Calculated properties

AgZn5 (F-43m); HSE (remark: doubtful); energy relative to the P-62m structure: 61.22 meV/atom
Hg4Se3Te (R3m), -1% biaxial strain in the (0001) plane; HSE; computed band gap: 0.00 eV
Sc8AlInBi2N4 (Imm2), biaxially strained by +2% in the (001) plane; PET-OMAD-S (machine-learned potential); volume: 17.2 Å³ per atom
Zr2CoSb (P21/m); HSE; volume: 19.6 Å³ per atom
Pt3ZrTeSe7 (P3m1), under 0.5 GPa; GFN1-xTB (tight binding) (remark: doubtful: it relaxed to a cell whose proportions differ from the given one's by over 8%); density of states within about 0.4 eV of the Fermi level: 0.692 states/eV per atom
KLi2LaCl6 (R3); PBEsol+D3(BJ) (remark: doubtful: it includes the strain energy of another functional's geometry); formation energy: -2.19 eV per atom
W2Mo2Se3Te5 (P3m1); rSCAN; computed band gap: 0.68 eV
Mn6GaGe (P4/mmm); GGA-PBEsol (remark: not the ground state); magnetic moment: 1.18 μB per atom
CaPbAg4Ge2S8 (P222); PET-OMAD-S (machine-learned potential); volume: 21.2 Å³ per atom
CaAgZnSi2 (F222), F222 order; HSE (remark: doubtful: it includes the strain energy of another functional's geometry); formation energy: -0.30 eV per atom
Ti3ZrIn2C2 (P-3m1); GGA-PBEsol; formation energy: -0.74 eV per atom
Mg2LuSbO6 (C2/m); MACE-MPA-0 (machine-learned potential); shear modulus (Hill average): 68.62 GPa; Young's modulus (Hill average): 179.9 GPa; Poisson's ratio (Hill average): 0.311; longitudinal speed of sound in a polycrystal: 6.395 km/s; transverse speed of sound in a polycrystal: 3.352 km/s; elastic Debye temperature: 487.5 K
Sr2RuZrO6 (P4/mmm); HSE; largest spin moment on one atom: 1.234 μB
CsRb3Cd4O2Te4 (P1); SevenNet-l3i5 (machine-learned potential); shear modulus (Hill average): 8.57 GPa; Young's modulus (Hill average): 22.08 GPa; Poisson's ratio (Hill average): 0.288; longitudinal speed of sound in a polycrystal: 2.419 km/s; transverse speed of sound in a polycrystal: 1.320 km/s; elastic Debye temperature: 136.2 K
Ga2In2As3Sb (P3m1); HISS; lowest optical phonon at the zone centre (negative if imaginary): 41.38 cm⁻¹
perovskite yttrium orthochromite, [100] axis strained uniaxially by +1.6%; r²SCAN+rVV10 (remark: not the ground state); hole mass (harmonic mean over directions): 2.683 m_e; largest spin moment on one atom: 2.826 μB; vs measured: unstrained YCrO3 (Pnma): ordered moment 2.96 μB (for Cr, 4.2 K)
Ga4Al3As7 (P1); GFN1-xTB (tight binding); shear modulus (Hill average): 28.89 GPa; Young's modulus (Hill average): 74.85 GPa; energy relative to the C2 order with 62% unlike pairs: 2.108 meV/atom; Poisson's ratio (Hill average): 0.295; Vickers hardness (empirical estimate): 4.363 GPa; longitudinal speed of sound in a polycrystal: 4.667 km/s
InGaO3 (P6_1), [0001] axis strained uniaxially by -3%; r²SCAN; energy relative to the unstrained cell: 3.457 meV/atom; uniaxial stress, positive in tension: -2.171 GPa
rock-salt stannous sulfide (Fm-3m); GGA-PBEsol; volume: 23.6 Å³ per atom; vs measured: volume 24.39 Å³/atom (diffraction)
La2Y3LuO9 (P3m1), [0001] axis strained uniaxially by -2.4%; HSE06@PBE; computed band gap: 5.67 eV
BaSrMnZn2As2O2 (I4mm), +0.5% biaxial strain in the (001) plane; r²SCAN; volume: 18.7 Å³ per atom
PtPd4Cu3 (Pmmm); PET-OMAD-S (machine-learned potential) (remark: without LO-TO splitting); highest zone-center phonon: 233 cm⁻¹
Mn2SnPb3 (Fmm2); GGA-PBEsol; longest distance from Mn to its first shell of neighbours: 2.940 Å
Ru6CoNi3 (P4mm), biaxially strained by -2.4% in the (001) plane; GGA-PBEsol; volume: 11.9 Å³ per atom